[GGA-PBEsol] Ti2MnFe (P4/mmm): volume per atom = 12.6 A^3/atom
[RPBE] Li2TaVO6 (R3): theoretical VBM–CBM gap = 2.81 eV
[SevenNet-l3i5+D3(BJ) (machine-learned potential)] Bi2O3 (Fd-3m): volume per atom = 17.4 A^3/atom [experiment: Bi2O3 (P-421c): volume 16.91 Å³/atom (diffraction)]
[GW (G0W0@PBE)] GaAlB2N4 (Amm2), [100] axis strained uniaxially by -1%: theoretical VBM–CBM gap = 4.23 eV
[PET-OMat-S (machine-learned potential)] Mg3MnO4 (C2/m), [001] axis strained uniaxially by -1.5%: volume per atom = 10.0 A^3/atom
[r²SCAN] CsRbPb2Cl6 (P4/mmm): theoretical VBM–CBM gap = 2.32 eV
[MACE-MPA-0 (machine-learned potential)] Ga2NAs (R3m), [1-100] axis strained uniaxially by +0.75%: strain-induced change in total energy = 0.219 meV atom⁻¹, longitudinal stress in uniaxial tension (+) or compression (−) = 0.546 GPa
[GGA-PBE] CoPtNi (Imm2), (001) biaxial strain, ε = -2%: a-axis length = 2.600 Å, cell parameter along the b axis = 3.558 Å, cell length c = 8.019 Å, mass density = 14.00 g/cm³, average nearest-neighbor distance = 2.541 Å, shortest Pt nearest-neighbour distance = 2.600 Å
[WC] BaMoP2O8 (C2/m) (remark: doubtful): density of electronic states g(E) within roughly 0.4 eV on either side of the Fermi level = 0.241 states/eV per atom, near-E_F spin polarization = 99.61 %
[PET-OMat-S+D3(BJ) (machine-learned potential)] InGaAs2 (Cm), Cm chemical order, 39% hetero-pairs: ΔE_f = -0.21 eV atom⁻¹
[r²SCAN] CsCl-type NiGa: mass density = 8.945 g/cm³, average nearest-neighbor distance = 2.492 Å, a-axis length = 2.878 Å, avg. NN distance at the Ga site (8 neighbors) = 2.492 Å [experiment: a = 2.88 Å (CsCl type)]
[GGA-PBE] NaCl-type ZnS: ΔE_f = -0.51 eV atom⁻¹ [experiment: ZnS (F-43m): formation enthalpy -206 kJ/mol, or -1.07 eV/atom (298 K, thermochemical tables)]
[GGA-PBEsol] TaHf2NbGe4 (Pmmm), +2.4% biaxial strain in the (001) plane: volume per atom = 17.7 A^3/atom
[GGA-PBEsol] FePtNi2 (Pmma), (100) biaxial strain, ε = -1.5%: volume per atom = 11.8 A^3/atom
[MACE-MPA-0 (machine-learned potential)] CaHf2Pb2 (P4/nmm): ΔE_f = 0.19 eV atom⁻¹
[PBE+U] pyrochlore Mn2Sb2O7: a-axis length = 10.29 Å [experiment: a = 10.12 Å (X-ray powder diffraction)]